formula  space group  theory  remark  result  observed
CrOCl  Pmmn  BLYP  it relaxed far from the starting structure  spin contribution to the Cr magnetic moment 2.43 μ_B  -
HgCr2S4  Fd-3m  r²SCAN  -  spin contribution to the Cr magnetic moment 2.80 μ_B  ordered moment 2.71 μB (for Cr, 4.2 K)
C15 ZrCr2  Fd-3m  LAK  -  spin contribution to the Cr magnetic moment 3.09 μ_B  -
Cr5Si3  I4/mcm  PBE+D3  -  spin contribution to the Cr magnetic moment 0.00 μ_B; spin contribution to the Si magnetic moment 0.00 μ_B  -
CrCl2  Pnnm  BEEF-vdW  -  spin contribution to the Cr magnetic moment 3.40 μ_B  ordered moment 3.86 μB (distorted rutile, for Cr)
Cr7C3  Pnma  AM05  -  spin contribution to the Cr magnetic moment 0.00 μ_B  -
Cr2GeC MAX phase  P63/mmc  optB88-vdW  -  spin contribution to the Cr magnetic moment 0.77 μ_B  -
Cr3B4  Immm  r²SCAN+rVV10  -  spin contribution to the Cr magnetic moment 1.52 μ_B  -
TlCr5Se8  C2/m  r²SCANh  -  spin contribution to the Cr magnetic moment 3.00 μ_B  -
rhombohedral CrBr3  -  MS2  -  spin contribution to the Cr magnetic moment 2.75 μ_B  ordered moment 2.83 μB (rhombohedral BiI3 type, for Cr, polarized neutron diffraction)
rock-salt CrN  Fm-3m  r²SCAN0  -  spin contribution to the Cr magnetic moment 2.48 μ_B  ordered moment 2.4 μB (for Cr, in the orthorhombic phase below the Néel point, by neutron diffraction)
Cr  Im-3m  B3LYP  -  spin contribution to the Cr magnetic moment 3.09 μ_B  ordered moment 0.4 μB (bcc, for Cr, approximate)